Sb6SeTe8 (Cm) by PET-OMat-S+D3(BJ) (machine-learned potential) -> mean atomic volume 31.1 Å³/atom
Na2PtI6 (Fm-3m) by PBE -> mean atomic volume 39.3 Å³/atom
ordered Hf0.25Zr0.25Ti0.5N (Fmmm) by r2SCAN -> mean atomic volume 10.8 Å³/atom
SiGe (Cm) by PET-MAD-S 1.6 (machine-learned potential) -> mean atomic volume 21.4 Å³/atom
ordered PbS0.5Se0.5 (R-3m) by PBE -> mean atomic volume 28.4 Å³/atom
ordered Ge0.75Si0.25O2 (R-3), -2% biaxial strain parallel to (10-10) by r2SCAN -> mean atomic volume 8.1 Å³/atom
Ni2AuSn (Fm-3m) by PET-OMat-S (machine-learned potential) -> mean atomic volume 14.8 Å³/atom
theta-TaN (P-6m2), +2.4% biaxial strain in the (0001) plane by PBEsol -> mean atomic volume 11.1 Å³/atom [experimental value: unstrained TaN (P-6m2): volume 10.78 Å³/atom (diffraction)]
ordered Hf0.25Zr0.75O2 (Amm2) by PBEsol -> mean atomic volume 11.0 Å³/atom
indium monotelluride (InTe) (R3m) by SevenNet-l3i5+D3(BJ) (machine-learned potential) -> mean atomic volume 34.9 Å³/atom [experimental value: InTe (Fm-3m): volume 29.22 Å³/atom (diffraction)]
ZrSnSe4 (P-4m2) by SevenNet-l3i5 (machine-learned potential) -> mean atomic volume 25.5 Å³/atom
ZrTi2N2O (I4mm), +1% biaxial strain parallel to (100) by MACE-MPA-0 (machine-learned potential) -> mean atomic volume 10.9 Å³/atom
1T-platinum diselenide by LDA -> mean atomic volume 19.8 Å³/atom [experimental value: volume 20.18 Å³/atom (diffraction)]
wurtzite ZnS (P63mc), +3% uniaxial strain along [1-100] by PET-OMAD-S (machine-learned potential) -> mean atomic volume 19.5 Å³/atom [experimental value: unstrained ZnS (P63mc): volume 19.81 Å³/atom (diffraction)]
ordered SnZr0.5Ti0.5O3 (P4mm) by MACE-MPA-0 (machine-learned potential) (remark: doubtful: it relaxed to a cell whose proportions differ from the given one's by over 8%) -> mean atomic volume 15.1 Å³/atom
ordered Hf0.5Zr0.5O2 (I-4m2) by PET-OMat-S (machine-learned potential) -> mean atomic volume 14.4 Å³/atom